Calculated properties

Task: estimate the HSEsol result for ordered Sn$_{0.1}$Si$_{0.4}$Ge$_{0.5}$ (I-4).
Answer: calculated E$_{g}$^dir 1.761 eV

Q: What does PBE give for ordered W$_{0.75}$Mo$_{0.25}$O$_{3}$ (P4) (+1% biaxial strain in the (001) plane)?
A: The calculated E$_{g}$^dir is 0.388 eV.

Task: estimate the r2SCAN+rVV10 result for GaBN$_{2}$ (Pmm2).
Answer: calculated E$_{g}$^dir 2.637 eV

Task: estimate the HSEsol result for the cadmium zinc vanadium sulfide CdZnV$_{2}$S$_{7}$ (C2).
Answer: calculated E$_{g}$^dir 1.323 eV

Q: What does PBE+D3(BJ) give for LiPNF (R3m) (on the lattice of LiAsNF)?
A: The calculated E$_{g}$^dir is 1.774 eV.

Q: What does PBE give for In2Al2P3As (Pm)?
A: The calculated E$_{g}$^dir is 1.112 eV.

Task: estimate the PBE result for a sheet of PbSe (remark: doubtful).
Answer: calculated E$_{g}$^dir 1.227 eV

Q: What does HSE06@PBE give for ordered Cd$_{0.25}$Mg$_{0.75}$O (P3m1) (+1.8% shear strain between [0001] and [11-20])?
A: The calculated E$_{g}$^dir is 2.570 eV.

Experimentally, unstrained AlN (2H, P63mc) has a band gap of 6.2 eV (300 K).
Task: estimate the GW (G0W0 from PBE) result for wurtzite AlN (P6$_{3}$mc) (-0.75% uniaxial strain along [11-20]).
Answer: calculated E$_{g}$^dir 5.559 eV

Q: What does HSE06 give for TeBr$_{2}$ (P4$_{2}$/mnm)?
A: The calculated E$_{g}$^dir is 1.617 eV.

Q: What does PBE+D3(BJ) give for Ga4Al4P7As (P3m1) (-1% uniaxial strain along [0001])?
A: The calculated E$_{g}$^dir is 1.256 eV.

Task: estimate the PBEsol result for the indium aluminum antimonide InAl$_{2}$Sb$_{3}$ (P3m1).
Answer: calculated E$_{g}$^dir 0.653 eV

Q: What does PBEsol+D3(BJ) give for AlIn$_{2}$B$_{3}$N$_{6}$ (P-6)?
A: The calculated E$_{g}$^dir is 2.015 eV.

Task: estimate the PBE+D3 result for Sn3Si2GeO12 (P1).
Answer: calculated E$_{g}$^dir 2.495 eV

Q: What does PBE give for ZrSiC2 (P3m1)?
A: The calculated E$_{g}$^dir is 1.214 eV.

Experiment gives NaBiS2 (alloy, Fm-3m) a band gap of 1.4 eV (nanostructure, optical absorption).
Q: What does LDA give for the sodium bismuth sulfide NaBiS$_{2}$ (R-3m) (+1.6% biaxial strain in the (0001) plane)?
A: The calculated E$_{g}$^dir is 1.345 eV.

Q: What does PBE0@PBE give for the indium gallium aluminum arsenide InGaAlAs$_{3}$ (Cm)?
A: The calculated E$_{g}$^dir is 1.617 eV.

Task: estimate the PBEsol+D3 result for the magnesium cadmium zinc oxide MgCd$_{2}$Zn$_{3}$O$_{6}$ (C222) (+0.5% biaxial strain in the (010) plane).
Answer: calculated E$_{g}$^dir 0.576 eV

Q: What does PBEsol give for ZrSi5N8 (I-4) (on the lattice of GeSi5N8)?
A: The calculated E$_{g}$^dir is 3.512 eV.

Measurements on unstrained ZnS (cubic, F-43m) find a band gap of 3.8 eV (single crystal).
Task: estimate the HSE06@PBE result for zinc-blende ZnS (-1% biaxial strain in the (111) plane).
Answer: calculated E$_{g}$^dir 3.441 eV

Q: What does PBEsol give for the gallium aluminum arsenide Ga$_{2}$AlAs$_{3}$ (P3m1)?
A: The calculated E$_{g}$^dir is 0.715 eV.

Task: estimate the LDA result for Ga3AsP2O12 (C2) (+1.6% biaxial strain in the (001) plane, other dimensions held).
Answer: calculated E$_{g}$^dir 3.730 eV

Experimentally, MgZn2O3 (alloy, P63mc) has a band gap of 3.99 eV (film, optical transmission).
Q: What does PBEsol give for the magnesium zinc oxide MgZn$_{2}$O$_{3}$ (Imm2) (-0.8% biaxial strain in the (001) plane)?
A: The calculated E$_{g}$^dir is 1.417 eV.

Measurements on Ga0.75Al0.25N (alloy, P63mc) find a band gap of 3.95 eV (film, 106 nm, 300 K, spectroscopic ellipsometry).
Q: What does HSE06@PBE give for ordered Ga$_{0.75}$Al$_{0.25}$N (P3m1) (-2.4% biaxial strain in the (10-10) plane)?
A: The calculated E$_{g}$^dir is 3.850 eV.